Calculated properties

AgMnInTe3 (Cm), spins up-up-down by PBEsol+U => magnetic moment 0.3 μB/atom
NpO2F2 (R-3m, No. 166) by BEEF-vdW => lowest optical phonon at the zone centre (negative if imaginary) 68.53 cm⁻¹
HgCdSSe (P3m1, No. 156) by Stillinger-Weber (force field) => elastic constant C44 24.96 GPa, Poisson's ratio (Hill average) 0.299, longitudinal speed of sound in a polycrystal 3.808 km/s, transverse speed of sound in a polycrystal 2.038 km/s, elastic Debye temperature 227.8 K
AcCd2BiO6 (R3), R3 order with 40% unlike pairs by B1WC (remark: doubtful: it includes the strain energy of another functional's geometry) => energy relative to the R3 order with 71% unlike pairs 38.75 meV/atom
Hf3ZrC2 (Pm, No. 6), -1% uniaxial deformation along [010] by r2SCAN => longest distance from Zr to its first shell of neighbours 2.324 Å, mean transverse strain 0.233 %
MgCdHg2Se4 (P-1, No. 2) by r2SCAN => hole mass (harmonic mean over directions) 0.823 m_e
delafossite LaCuO2 (R-3m, No. 166), biaxially strained by +0.8% in the (10-10) plane by PET-OMat-S (machine-learned potential) => energy relative to the unstrained cell 1.372 meV/atom, mean in-plane stress, positive in tension 1.471 GPa
Sc2Zr6SO (Fm-3m, No. 225) by PBEsol => density of states within about 0.2 eV of the Fermi level 0.718 states/eV per atom
HfSiSe (P4/nmm, No. 129), biaxially strained by +1% in the (100) plane by PBEsol => lowest optical phonon at the zone centre (negative if imaginary) 93.43 cm⁻¹
Al5PAs3Sb (Imm2, No. 44) by HSE12s+SOC => volume 24 Å³/atom
InGeTe3 (R-3, No. 148), biaxially strained by -1.5% in the (0001) plane by rev-vdW-DF2 => volume 31 Å³/atom
In7P3As3Sb (Imm2, No. 44), [100], [001] shear strain component = +3.38% by evGW@r²SCAN => theoretical smallest direct gap 0.497 eV
Hg4P2BrCl (I-4) by PBEsol => volume 29 Å³/atom
LaY4 (R-3m) by r²SCAN+D3(BJ)-ATM => formation energy 0.0 eV/atom
Zr4Ni4LiAg (P4/mbm, No. 127) by r2SCAN => density of states within about 0.4 eV of the Fermi level 0.735 states/eV per atom, energy relative to the P4/m order 4.578 meV/atom
ZnAl2SnN4 (P1, No. 1) by HSE06 => density 5.154 g/cm³, mean distance to the nearest neighbour 1.915 Å, lattice constant a 6.129 Å, lattice constant b 6.152 Å, lattice constant c 6.462 Å
La3RuPb (Pm-3m, No. 221) by SOGGA (remark: without LO-TO splitting) => highest zone-center phonon 130 cm-1
monoclinic ZrO2, [100], [010] shear strain component = +4.5% by HSE06 => mean distance to the nearest neighbour 2.077 Å, shortest distance from Zr to its first shell of neighbours 2.016 Å, longest distance from Zr to its first shell of neighbours 2.304 Å
PbCd2Se2Te (P3m1, No. 156), same cell size and shape as PbMg2Se2Te by r2SCAN => density of states within about 0.2 eV of the Fermi level 0.048 states/eV per atom
gamma-TiAl, -1% uniaxial deformation along [001] by LDA => volume 15 Å³/atom
NbCoNi (Cmcm, No. 63) by HISS => volume 13 Å³/atom
H8As2ClF (F-43m, No. 216) by WC => lowest optical phonon at the zone centre (negative if imaginary) -135.1 cm⁻¹
SnPtTe4 (Imma, No. 74) by PBEsol => volume 30 Å³/atom
In3Al2PSb4 (C2, No. 5) by r2SCAN => volume 31 Å³/atom
C10H8BrP3O2 (P21/m) by TASK => hole mass (harmonic mean over directions) 4.418 m_e
Ga3AlBAs5 (R3m, No. 160) by r²SCAN+SOC => formation energy -0.3 eV/atom
Mg2SnO4 (C2/m, No. 12), +1.5% uniaxial deformation along [100] by LDA => theoretical smallest direct gap 2.581 eV
CdMg3O4 (R-3m, No. 166) by PBEsol => electron effective mass 0.33 m_e
WTeO6 (P6/mmm, No. 191), under biaxial strain of +2.4% in the (11-20) plane, other dimensions fixed by PET-OMat-S (machine-learned potential) => energy relative to the unstrained cell 20.51 meV/atom, mean in-plane stress, positive in tension 8.414 GPa
simple cubic As by HSE06 => volume 20 Å³/atom [lab value: As (R-3m): volume 21.53 Å³/atom (diffraction)]
CaSF (C2/m, No. 12) by PBEsol => electron effective mass 0.91 m_e
V2Se (P4/nmm, No. 129), +1.6% uniaxial deformation along [001] by r²SCAN+D3(BJ) => volume 16 Å³/atom